First-principles data

Within r2SCAN+rVV10, ThNI in P4/nmm (at 300 K) is found to have a frequency at 50% cumulative lattice thermal conductivity of 62 cm⁻¹ and a frequency at 90% cumulative lattice thermal conductivity of 402 cm⁻¹.
tetragonal dysprosium vanadate (DyVO<sub>4</sub>) in I4<sub>1</sub>/a was studied in r2SCAN (remark: without LO-TO splitting), where its ω<sub>max</sub>(Γ) equals 850 cm⁻¹. As measured, it has a highest zone-centre phonon of 825 cm⁻¹ (Raman).
Within r2SCAN, rhombohedral WNa<sub>6</sub>O<sub>6</sub> in R-3 (T/K = 300) is found to have a lattice thermal conductivity (κ<sub>l</sub>) along [100] of 3.9 W/(m K), a b-axis lattice thermal conductivity of 3.9 W/(m K) and a κ<sub>L</sub> along c of 2.6 W/(m K).
tetragonal Nb<sub>5</sub>Ge<sub>3</sub> was studied in r2SCAN, where its relative volume increase due to zero-point motion equals 0.32 % of volume, its equilibrium volume at 300 K equals 16.80 Å³ per atom, its crystal density (300 K) equals 8.43 g/cm^3, its bulk modulus without zero-point or thermal effects equals 188 GPa, its bulk modulus (0 K) equals 186 GPa and its bulk modulus (300 K) equals 183 GPa. Measurements on it find a density of 8.55 g/cm³ (W5Si3 type, X-ray density).